Q: What does GAM give for strontium yttrium oxide (Fd-3m)?
A: The highest zone-centre vibration of the computed cell is 541.1 cm⁻¹, the Poisson's ratio (Hill average) is 0.321, the longitudinal speed of sound in a polycrystal is 5.944 km/s, the transverse speed of sound in a polycrystal is 3.053 km/s and the elastic Debye temperature is 394.6 K.
In experiments on SrY2O4 (Pnma), the longitudinal speed of sound is 6.175 km/s (polycrystal, 99% dense, ultrasonic pulse-echo), the transverse speed of sound is 3.479 km/s (polycrystal, 99% dense, ultrasonic pulse-echo) and the Debye temperature is 471 K (polycrystal, from elastic constants, from room-temperature sound velocities, ultrasonic pulse-echo).

Q: What does EAM (force field) give for Ti2Pd3 (C2/m)?
A: The highest zone-centre vibration of the computed cell is 267.1 cm⁻¹.

Task: estimate the DFT-LDA result for chalcopyrite AgInS2 (I-42d).
Answer: highest zone-centre vibration of the computed cell 321.7 cm⁻¹

Q: What does rVV10 give for AlPSeS2 (C2/m)?
A: The highest zone-centre vibration of the computed cell is 477.3 cm⁻¹ and the energy of mixing from AlPSe3 and AlPS3 in the C2/m structure is 30.68 meV/atom.

Task: estimate the DFT (PBEsol) result for AcLuO3 (Cm) (remark: doubtful: the cell's symmetry or starting geometry may have kept it from a lower structure).
Answer: highest zone-centre vibration of the computed cell 551.4 cm⁻¹ and energy of mixing from Ac2O3 and Lu2O3 in the P-3m1 structure 85.79 meV/atom

Q: What does MACE-MPA-0 (machine-learned potential) give for Ag2MnInO4 (C2/m)?
A: The highest zone-centre vibration of the computed cell is 553.3 cm⁻¹.

Task: estimate the HSE12s result for TiSn3O8 (Immm).
Answer: highest zone-centre vibration of the computed cell 814.4 cm⁻¹ and energy of mixing from SnO2 and TiO2 in the P42/mnm structure 24.23 meV/atom

Task: estimate the MACE-MPA-0 (machine-learned potential) result for L12 HfPt3.
Answer: highest zone-centre vibration of the computed cell 172.4 cm⁻¹